Zn2SnGeBi4 [I-4] / SevenNet-l3i5 (machine-learned potential) / Voigt–Reuss–Hill shear modulus: 3.95 GPa / Young's modulus (Voigt–Reuss–Hill average): 11.42 GPa / single-crystal elastic constant C11: 40.38 GPa / single-crystal elastic constant C12: 32.50 GPa / single-crystal elastic constant C13: 33.33 GPa / single-crystal elastic constant C33: 44.00 GPa
AlYCO [P63mc] / LDA / calculated VBM–CBM gap: 1.32 eV
PtGe2 [Fm-3m], on the lattice of PtSn2 / HSE03 (remark: doubtful) / average Fermi velocity: 8.442 10⁵ m/s
AlAu2Sr [R-3m], on the lattice of SrPt2Al / r2SCAN / DOS within ~0.2 eV of E_F: 0.458 states/eV per atom / average Fermi velocity: 7.571 10⁵ m/s / directionally averaged bare plasma frequency: 6.368 eV / intraband plasma frequency ω_p (E ∥ ab): 7.569 eV / direction-averaged ρλ: 11.27 10⁻¹⁶ Ω m² / ρλ perpendicular to the c-axis: 8.162 10⁻¹⁶ Ω m²
GaCu2BaS4 [I-42m] / HSE06 (remark: doubtful: it includes the strain energy of another functional's geometry) / formation energy per atom: -0.93 eV per atom
ZrGeO4 [C2221], on the lattice of TiGeO4 / HSE06+BSE / exciton binding energy (lowest direct state): 1.339 eV / lowest optically allowed excitonic transition energy: 5.120 eV / n(589 nm) with excitonic effects: 1.752
Cu4Pt5 [I4/mmm] / PBEsol / formation energy per atom: -0.09 eV per atom
ZnTe [F-43m], +2.4% uniaxial strain along [001], other dimensions held / LDA / strain energy per atom: 3.126 meV/atom / σ (uniaxial, tension positive): 1.857 GPa
IrNb [P4/mmm], +0.8% biaxial strain in the (110) plane / N12 / atomic volume: 15.7 Å³/atom [measured: unstrained IrNb (P4/mmm): volume 15.68 Å³/atom (diffraction)]
AgLaNa2I6 [P-3m1] / HSE06 / average electron effective mass: 0.52 m0
HfFeIrIn [F-43m], -2.4% biaxial strain in the (110) plane / PET-MAD-S 1.6 (machine-learned potential) / lowest zone-centre optic mode frequency (negative when imaginary): 163.0 cm^-1
Zn4Mg [I4/m] / HSE06 (remark: doubtful: it includes the strain energy of another functional's geometry) / formation energy per atom: 0.02 eV per atom